Calculated properties

Formula; Symmetry; Method; Result; expt.
δ-BiB3O6; -; r2SCAN; "rigidity modulus 115 GPa; Young's modulus 274 GPa; Poisson ratio 0.19; mass density 6.35 g/cm^3; K 148 GPa; universal anisotropy factor AU 0.13"; "BiB3O6 (C2): bulk modulus = 38 GPa (high-pressure powder XRD); BiB3O6 (C2): density = 5.01 g/cm³"
langbeinite-type Tl2Mg2Mo3O12; -; r2SCAN; r2SCAN band gap without spin-orbit coupling 4.31 eV; -
CsMnCr(CN)6; F-43m; r2SCAN + spin-orbit coupling; spin magnetization 0.07 T; -
C11H7O3Re; P-1; r2SCAN+rVV10; atomic volume 10.8 A^3/atom; volume = 11.49 Å³/atom (150 K, diffraction)
Cu2MgSe2; Pnnm; r2SCAN; "distance to the convex hull 79 meV atom⁻¹; E_coh 3.52 eV per atom; mass density 5.68 g/cm^3"; -
Fe2Te3S; Pm; r2SCAN; "logarithmic derivative of the magnetic moment with respect to volume 0.56; K 40.0 GPa"; -
Sr2LaMg9; R-3m; r2SCAN; "avg. Bader charge (Sr) 1.19 e; avg. Bader charge (La) 1.13 e; avg. Bader charge (Mg) -0.39 e"; -
K3Pa2NpN6; C2/m; HSE06; calculated minimum direct energy gap 2.79 eV; -
RuRh2Ga4; I4/mmm; r2SCAN; compression modulus 180 GPa; -
FeNi9Zn2; P4/mmm; r2SCAN; "logarithmic derivative of the magnetic moment with respect to volume 0.65; K 198 GPa"; -
SrNp2S5; P2_1/c; r2SCAN; "distance to the convex hull 0.0 meV atom⁻¹; E_coh 5.21 eV per atom; mass density 6.56 g/cm^3; SOC-corrected formation energy -2.040 eV per atom"; -
monoclinic Rb2MoO4; -; r2SCAN; "rigidity modulus 10.2 GPa; Young's modulus 27.5 GPa; Poisson ratio 0.34; mass density 3.88 g/cm^3; K 28.2 GPa; universal anisotropy factor AU 1.7"; density = 3.877 g/cm³ (I, monoclinic, X-ray powder diffraction)
C24H30Ho2O18P6; P-1; r2SCAN+rVV10; "Ho 5d orbital occupancy per atom 1.1; occupied Ho 5d band centre relative to the VBM -4.38 eV; H 1s orbital occupancy per atom 0.6; occupied H 1s band centre relative to the VBM -5.74 eV; C 2p orbital occupancy per atom 3.0; occupied C 2p band centre relative to the VBM -4.47 eV"; -
Sc8CN3S4; R-3m; r2SCAN; "avg. Bader vol. (Sc) 9.7 Å³; avg. Bader vol. (C) 17.4 Å³; avg. Bader vol. (N) 15.7 Å³; avg. Bader vol. (S) 22.6 Å³"; -
Ca7Cd3N2; Cmmm; r2SCAN; D(EF) 0.29 per eV per atom; -
Mg3VIr4; P4/mmm; r2SCAN; "partial DOS of V 3d states at EF per eV and V atom 1.50; partial DOS of Ir 5d states at EF per eV and Ir atom 0.49"; -